First-principles data

Formula & Space group & Case & Theory & Remark & Result & experiment \\
\hline
Pb₂SeTe & Fd-3m, No. 227 & - & DFT-LDA & - & calculated E_g 0.49 eV & PbSe0.5Te0.5 (alloy, Fm-3m): band gap 0.3 eV (300 K, optical gap) \\
Co₅Al₄Sn & P4/mmm, No. 123 & - & DFT (r2SCAN) & - & mean atomic volume 12.0 Å³/atom & - \\
BiSbO4 & I41/amd & - & MS0 & doubtful & electron effective mass m* 1.30 m0 & - \\
Ta₅Cr₄ & I4/mmm, No. 139 & - & PET-OMat-S (machine-learned potential) & - & G_H 59.56 GPa; Hill-averaged Young's modulus 163.1 GPa; C11 302.3 GPa; C12 167.3 GPa; C13 151.4 GPa; C33 322.9 GPa & - \\
Ba₂WO₅ & Pnma, No. 62 & strained +2.25% in shear between [001] and [100] & hybrid DFT (HSE06) & - & calculated E_g 4.29 eV & unstrained Ba2WO5 (Pnma): band gap 3.9 eV (powder, UV-vis diffuse reflectance) \\
CdPb4S5 & I4/mmm & - & MACE-MPA-0 (machine-learned potential) & - & minimum optical phonon frequency ω_min at the Γ point (imaginary modes negative) -74.51 cm-1 & - \\
silver aluminium selenide & Amm2, No. 38 & - & PET-OMat-S (machine-learned potential) & - & enthalpy of formation -0.49 eV atom⁻¹ & - \\
Sc3CoIn & P63/mmc & - & WC & - & mean density of states in a window of roughly ±0.2 eV centred on E_F 0.980 states/eV per atom & - \\
VW₂MoSe₈ & Imm2, No. 44 & - & rev-vdW-DF2 & - & mean density of states in a window of roughly ±0.4 eV centred on E_F 0.365 states/eV per atom & - \\
SiGe & P-4m2, No. 115 & - & SCAN & - & calculated lowest direct band-gap energy E_dir 0.689 eV & - \\
scheelite calcium tungsten oxide & - & (100) in-plane biaxial strain of +3% & DFT (r2SCAN) & - & mean atomic volume 13.5 Å³/atom & unstrained CaWO4 (I41/a): volume 13.04 Å³/atom (298 K, diffraction) \\
CrPt₄ & I4/m, No. 87 & constrained to the CrRh₄ lattice & WC & - & mean density of states in a window of roughly ±0.2 eV centred on E_F 1.104 states/eV per atom & - \\